formula	space group	system	functional	remark	result	observed
rock-salt AgBr	#225	-	DFT (r2SCAN)	-	VRH Poisson's ratio 0.399; longitudinal wave velocity of the polycrystalline aggregate 3.033 km/s; S-wave velocity of the polycrystalline material 1.246 km/s; θ_D from the mean sound velocity 145.2 K	Poisson's ratio = 0.397 (NaCl type, polycrystal, Voigt average from single-crystal elastic constants), longitudinal speed of sound = 2.9 km/s, Debye temperature = 140 K (calorimetric, Debye fit near T = 0.3 theta)
BaSrZr2O6 (barium strontium zirconium oxide)	#123	-	DFT (PBE)	-	theoretical smallest direct gap 3.274 eV	-
intermetallic Co6PtNi	#123	-	vdW-DF-cx	-	cell volume per atom 11.2 A^3/atom	-
CuAu-ordered GaInP2	#115	at 1.5 GPa	GFN1-xTB (tight binding)	-	cell volume per atom 23.6 A^3/atom	-
PbSnO3 (lead tin oxide)	#12	-	DFT (PBE)	-	formation enthalpy -1.40 eV per atom	-
tetragonal YOCl	P4/nmm	+4.5% biaxial strain in the (110) plane	GW (G₀W₀@PBE)	-	theoretical smallest direct gap 6.372 eV	-
TaTi2C2Si	P-6m2	-	AM05	doubtful: the average over energy may be far from the value at the Fermi level itself, and can even change the other way	density of states N(E) averaged over approximately E_F ± 0.4 eV 0.359 states/eV per atom	-
MoReS4	P-6m2	-	rev-vdW-DF2	-	cell volume per atom 17.6 A^3/atom	-
HgCdSTe	#156	-	DFT (PBEsol)	-	formation enthalpy -0.32 eV per atom	-
SrCdAsCl	#25	-	DFT (PBEsol)	-	cell volume per atom 25.8 A^3/atom	-
intermetallic TiV	#59	-	DFT (PBEsol)	-	frequency of the lowest Γ-point optical mode (negative values denote imaginary frequencies) -66.84 1/cm	-
CaAl2Si2-type BaCd2As2	-	-	PET-OMAD-S (machine-learned potential)	-	formation enthalpy -0.62 eV per atom	-
MnP-type PtSi	-	-3.6% biaxial strain in the (001) plane, other dimensions held	DFT (PBE)	-	E_strained − E_unstrained 53.69 meV/atom; average of the two in-plane principal stresses (tension taken as positive) -17.00 GPa	-
intermetallic CoNi2Cu	#160	-1.2% uniaxial strain along [11-20]	DFT (PBE)	-	lattice parameter a 2.498 Å; lattice constant c 24.79 Å; crystal density 8.994 g/cc; mean nearest-neighbor separation 2.462 Å; smallest first-neighbour distance of nickel 2.458 Å; longest Ni bond length in the first coordination shell 2.539 Å	-
InGaAlN3 (indium gallium aluminum nitride)	#9	+1.2% biaxial strain in the (100) plane	PET-OMAD-S (machine-learned potential)	-	cell volume per atom 12.4 A^3/atom	-
MgCu4O5 (magnesium copper oxide)	#82	-	MACE-MPA-0 (machine-learned potential)	-	frequency of the lowest Γ-point optical mode (negative values denote imaginary frequencies) 81.42 1/cm	-
TaHfSe4	P-6m2	-	rev-vdW-DF2	-	cell volume per atom 23.2 A^3/atom	-
HfZrTaNb2N5	#44	-	DFT (r2SCAN)	-	density of states N(E) averaged over approximately E_F ± 0.2 eV 0.377 states/eV per atom	-
SnSi5 (tin silicide)	#119	-	DFT (r2SCAN)	-	frequency of the lowest Γ-point optical mode (negative values denote imaginary frequencies) 93.23 1/cm	-
MnBi2Te4 (manganese bismuth telluride)	-	free-standing 2D crystal, -0.8% biaxial strain in its plane	DFT (PBEsol)	-	largest single-site spin moment (m_max) 4.038 Bohr magnetons; E_strained − E_unstrained 1.086 meV/atom; mean in-plane stress (σ_xx + σ_yy)/2 (negative in compression) -0.802 N/m	-
HfMoN2	P-6m2	at 12 GPa	DFT (PBE)	-	frequency of the lowest Γ-point optical mode (negative values denote imaginary frequencies) 155.3 1/cm	-
GeTi2O6	#5	-	rigid-ion Morse (force field)	doubtful	frequency of the lowest Γ-point optical mode (negative values denote imaginary frequencies) 13.87 1/cm	-
HfSnS4 (hafnium tin sulfide)	#164	+2.4% biaxial strain in the (0001) plane	PET-OMat-S+D3(BJ) (machine-learned potential)	-	E_strained − E_unstrained 12.63 meV/atom; average of the two in-plane principal stresses (tension taken as positive) 3.597 GPa	-
kesterite-type Cu2NiSnS4	-	-1.5% biaxial strain in the (001) plane	DFT (PBEsol)	-	magnetic moment 0.03 Bohr magnetons per atom	-
ReO3-type WO3	-	-3% uniaxial strain along [110]	B3LYP	-	theoretical band gap 1.98 eV	unstrained WO3 (P21/c): band gap = 2.8 eV (approximate)
ZnSnO3	R3m	+2.4% biaxial strain in the (0001) plane, other dimensions held	hybrid DFT (HSE06)	-	theoretical band gap 1.18 eV	ZnSnO3 (phase not stated): band gap = 3.5 eV (1e+20 carriers per cm³)
h-MgO	P63/mmc	at 4 GPa	PBE0@PBE	-	theoretical smallest direct gap 5.872 eV	MgO (rock-salt, Fm-3m) at ambient pressure: band gap = 7.8 eV (approximate)
W4CrN5 (tungsten chromium nitride)	#87	at 3 GPa	vdW-DF2	-	magnetic moment 0.32 Bohr magnetons per atom	-
Eu2CrMnAs4	Imm2	-	DFT (PBE)	doubtful	magnetic moment 0.07 Bohr magnetons per atom	-
YCd4SbO4	#123	-	SevenNet-l3i5 (machine-learned potential)	-	cell volume per atom 18.7 A^3/atom	-
wurtzite HgTe	P63mc	-	DFT (PBEsol)	without LO-TO splitting	ω_max(Γ) 135 1/cm	HgTe (zinc blende, F-43m): highest zone-centre phonon = 116 cm⁻¹ (film, 1.5 K, resonant Raman scattering)
Be3CdO4	Pm	+3% biaxial strain in the (001) plane	CHGNet 0.3.0 (machine-learned potential)	-	cell volume per atom 10.1 A^3/atom	-